Computed values

Calculations on Sc₄GaC₂Sb (#187) with HSE yield a density of states within about 0.2 eV of the Fermi level of 0.196 states/eV per atom, a shear modulus (Hill average) of 70.75 GPa, a Young's modulus (Hill average) of 172.6 GPa, an elastic constant C11 of 208.2 GPa, an elastic constant C12 of 67.06 GPa and an elastic constant C13 of 39.31 GPa. Calculations on GdIn₄ (#11) with GGA-PBEsol yield a longitudinal speed of sound in a polycrystal of 3.209 km/s, a transverse speed of sound in a polycrystal of 1.632 km/s and an elastic Debye temperature of 187.5 K. With GGA-PBEsol, we obtain for BaNi₂Zn₃ (#63) (+2.25% shear strain between [001] and [010]) a density of states within about 0.4 eV of the Fermi level of 0.577 states/eV per atom, an energy relative to the unstrained cell of 1.271 meV/atom and a shear stress of 1.059 GPa. Calculations on NiS₂O₇ (#2) with r²SCAN yield a largest spin moment on one atom of 1.743 μB. Calculations on TaS3 (P21/m) with r²SCAN+D3(BJ) (remark: doubtful) yield a density of states within about 0.4 eV of the Fermi level of 0.225 states/eV per atom. With r²SCAN, we obtain for Lu₂OS₂ (#14) (at 10 GPa) (remark: doubtful) an electron effective mass of 1.47 m_e. Calculations on Bi₃SbTe₃ (#11) (on the lattice of Bi3SbSe3) with HSE yield a mean distance to the nearest neighbour of 2.960 Å and a mean distance from the Te site to its first shell of neighbours of 3.106 Å. With HSE, we obtain for PtMoSe₃Te (#6) (remark: doubtful: it includes the strain energy of another functional's geometry) a formation energy of -0.1 eV/atom. Calculations on V9Cu (Cmmm) with GGA-PBEsol yield a volume of 13 Å³/atom. Calculations on BaLaCoRuO₆ (#82) with HSE yield a largest spin moment on one atom of 2.707 μB. Calculations on Fe₄Pd₃Ni (#139) (-1.6% biaxial strain in the (001) plane) with EAM (force field) yield an energy relative to the unstrained cell of 2.418 meV/atom and a mean in-plane stress, positive in tension of -2.002 GPa. With r²SCAN, we obtain for Co₄Cu₅Ni (#10) a volume of 11 Å³/atom. Calculations on Sc3Au2Zn4 (C2/m) with HSE yield a density of states within about 0.2 eV of the Fermi level of 0.386 states/eV per atom. With PET-OMAD-S+D3(BJ) (machine-learned potential), we obtain for Mg₃PN₃ (#194) (at 3 GPa) a volume of 12 Å³/atom. With r²SCAN+D3(BJ), we obtain for 1T-PtSe₂ (+2.25% biaxial strain in the (0001) plane, other dimensions held) a lowest optical phonon at the zone centre (negative if imaginary) of 170.6 cm⁻¹. With r²SCAN, we obtain for Au₂GaSn₂ (#36) a longest distance from Ga to its first shell of neighbours of 2.759 Å. With PET-MAD-S 1.6 (machine-learned potential), we obtain for Hf6SnBi2 (P-62c) a bulk modulus of 114 GPa. With r²SCAN, we obtain for Cd₄MnS₄Se (#82) (spins alternating (110) planes) a density of 4.667 g/cm³ and a mean distance to the nearest neighbour of 2.496 Å. With rSCAN, we obtain for TiTaWCo (#216) a volume of 15 Å³/atom. Calculations on V6RhPd (Pm-3) with MACE-MPA-0 (machine-learned potential) yield a bulk modulus of 180 GPa. With r²SCAN, we obtain for VO₂ (#60) a density of states within about 0.4 eV of the Fermi level of 0.337 states/eV per atom and a spin polarisation near the Fermi level of 99.96 %. With r²SCAN+rVV10, we obtain for IrPbTe4 (P2/m) a density of 9.066 g/cm³, a mean distance to the nearest neighbour of 2.738 Å, a lattice constant a of 5.366 Å, a lattice constant b of 4.112 Å, a lattice constant c of 7.563 Å and a β of the conventional cell of 92.92 °. When MnB (Cmcm) is measured, a = 3.01, b = 7.639, c = 2.942 Å (single crystal, single-crystal X-ray diffraction, on the paper's own axes). When unstrained MnB (orthorhombic, Pnma) is measured, the density is 6.45 g/cm³ (298 K). Calculations on MnB (#63) (-1.6% biaxial strain in the (010) plane) with GGA-PBEsol yield a lattice constant a of 2.866 Å, a lattice constant b of 7.609 Å, a lattice constant c of 2.889 Å, a density of 6.931 g/cm³, a mean distance to the nearest neighbour of 1.948 Å and a shortest distance from Mn to its first shell of neighbours of 2.110 Å. Calculations on CoPtRu₂Si₅ (#156) with r²SCAN yield a volume of 15 Å³/atom.